## Cu₃Au₃As₂ [Fmmm, No. 69]
HSE06 results
calculated band gap: 1.48 eV

## zinc selenate (ZnSeO₄) [I4₁/a, No. 88]
r2SCAN+rVV10 results
hole mass (harmonic mean over directions): 2.478 m_e

## γ-dimagnesium silicate
optB88-vdW results
volume: 9.7 Å³/atom
experimental value: volume 9.36 Å³/atom (diffraction)

## Ba₂Pt₂Zn [R3̄m, No. 166], in the Ba₂Rh₂Zn lattice
rMS-RPBEl results
calculated band gap: 0.00 eV

## Ca₂PtGaO₆ [R3̄, No. 148], 16 GPa
r2SCAN results
remark: without LO-TO splitting
highest zone-center phonon frequency: 833 cm-1

## Mo₂NiSi₂ [P4/mbm, No. 127]
r2SCAN results
density: 7.694 g/cm³
mean distance to the nearest neighbour: 2.367 Å
lattice constant a: 5.956 Å
lattice constant c: 3.733 Å
mean distance from the Mo site to its 15 nearest neighbours: 2.826 Å

## CdZnSeTe [R3m, No. 160]
HSE06 results
calculated smallest direct gap: 1.614 eV

## Ca₃BrCl₅ [Amm2, No. 38]
optB88-vdW results
calculated smallest direct gap: 4.731 eV

## aluminium monotelluride (AlTe) [Fmm2, No. 42]
r2SCAN+D4 results
calculated band gap: 1.19 eV

## LiCuGa₂Se₄ [I4̄2m, No. 121], in the LiCuAl₂Se₄ lattice
HSE06 results
mean distance to the nearest neighbour: 2.434 Å
mean distance from the Ga site to its 4 nearest neighbours: 2.428 Å

## Ir2MgAl [P4/mmm]
RPA@PBEsol results
remark: doubtful: it includes the strain energy of another functional's geometry
formation energy: -0.69 eV/atom

## Au₃In [Pm3̄m, No. 221]
r2SCAN+SOC results
volume: 18.2 Å³/atom
experimental value: Au3In (Pmmn): volume 17.98 Å³/atom (diffraction)